Calculations on CaO4Ru in I41/a (+1% biaxial strain in the (001) plane, other dimensions held) with optB88-vdW yield a net magnetization of 0.00 μ_B/atom. Calculations on MoV2Zn in P4/nmm with r2SCAN meta-GGA yield a net magnetization of 0.26 μ_B/atom. Calculations on Fe3Al2Pb in P-3m1 with WC yield a net magnetization of 0.17 μ_B/atom. With r2SCAN meta-GGA, we obtain for magnetite (Fe3O4) (at 10 GPa) (remark: doubtful: the run may have ended in a false, metastable or unconverged electronic or spin state) a net magnetization of 2.00 μ_B/atom. When Fe3O4 (inverse spinel, Fd-3m) at ambient pressure is measured, the saturation moment per atom is 0.57 μB. Calculations on CoIrSc3Sn in I4/mmm with GGA-PBEsol yield a net magnetization of 0.05 μ_B/atom. Calculations on Ga2MnNi3 in P-3m1 (+1.5% biaxial strain in the (0001) plane, other dimensions held) with HSEsol yield a net magnetization of 0.98 μ_B/atom. With r2SCAN+D3(BJ), we obtain for Ca5O6V in C2/m (+2% uniaxial strain along [010], other dimensions held) (remark: not the ground state) a net magnetization of 0.25 μ_B/atom. With WC, we obtain for CoMoN2 in P63mc a net magnetization of 0.59 μ_B/atom. Calculations on Co8LuYb3 in P-4m2 with HSE06 hybrid DFT yield a net magnetization of 0.89 μ_B/atom. Calculations on SmBi2O4Cl in P4/mmm with r2SCAN meta-GGA (remark: doubtful: the cell isn't fully relaxed) yield a net magnetization of 0.62 μ_B/atom. Calculations on La2LiO6Ru in C2/m with TASK (remark: not the ground state) yield a net magnetization of 0.30 μ_B/atom. With DFT-LDA, we obtain for Ag3Ni2 in R-3m a net magnetization of 0.08 μ_B/atom. With HSE06 hybrid DFT, we obtain for Sr2RuHgO6 in C2/m (on the lattice of Sr2RuZnO6) a net magnetization of 0.20 μ_B/atom. With GGA-PBEsol, we obtain for LiS2Sm in R-3m (+1.12% shear strain between [0001] and [11-20]) a net magnetization of 1.25 μ_B/atom. With DFT-LDA, we obtain for Cu3MgTi2 in P4/mmm (on the lattice of MgTi2Pd3) a net magnetization of 0.00 μ_B/atom. With r2SCAN meta-GGA, we obtain for Co2NiPt5 in I4/mmm a net magnetization of 0.85 μ_B/atom. With HSE06 hybrid DFT, we obtain for MnO2 in Pnnm (at 4.5 GPa) (remark: doubtful) a net magnetization of 1.00 μ_B/atom. With GGA-PBEsol, we obtain for FeGa2Te4 in P-42m (-3.6% uniaxial strain along [001], other dimensions held) (remark: not the ground state) a net magnetization of 0.55 μ_B/atom. Calculations on Cu2NiRh in Pmm2 with r2SCAN meta-GGA yield a net magnetization of 0.37 μ_B/atom. Calculations on AgNi3Pd in C2/c with BLYP yield a net magnetization of 0.37 μ_B/atom. With DFT-LDA, we obtain for C3TiVW in P-6 a net magnetization of 0.00 μ_B/atom. With EV93, we obtain for Ni2Pt7 in P-31m (+2.4% biaxial strain in the (11-20) plane) a net magnetization of 0.43 μ_B/atom. Calculations on Co2FeSi in Fm-3m (-3.6% uniaxial strain along [001]) with GGA-PBEsol yield a net magnetization of 1.28 μ_B/atom. Experiment gives unstrained Co2FeSi (L2_1 Heusler, Fm-3m) a saturation moment per atom of 1.492 μB (5 K, SQUID magnetometry). With vdW-DF-C09, we obtain for B4MnW in Immm a net magnetization of 0.47 μ_B/atom. Calculations on Ag2InO4Ti in C2/m with HSE06 hybrid DFT (remark: not the ground state) yield a net magnetization of 0.00 μ_B/atom. Calculations on AlCoPt2 in P4/mmm with HSE12 yield a net magnetization of 0.52 μ_B/atom. With SCAN+rVV10, we obtain for AlCr2Fe in Pmmm (-1.2% biaxial strain in the (001) plane) (remark: doubtful) a net magnetization of 0.19 μ_B/atom. Calculations on L12 MnPt3 with HSE06 hybrid DFT yield a net magnetization of 1.28 μ_B/atom. In the lab, it shows a saturation moment per atom of 1.03 μB (Cu3Au type, 77 K). With GGA-PBEsol, we obtain for CoNiPt2 in P2/m (-1.2% biaxial strain in the (001) plane) a net magnetization of 0.80 μ_B/atom. Calculations on C4CrHfSi2 in P3m1 (on the lattice of HfMoSi2C4) with MS-PBEl yield a net magnetization of 0.25 μ_B/atom. Calculations on Co3MnSe4 in P-43m with GGA-PBEsol yield a net magnetization of 0.24 μ_B/atom. With r2SCAN+SOC, we obtain for SeTiY in P4/nmm a net magnetization of 0.27 μ_B/atom.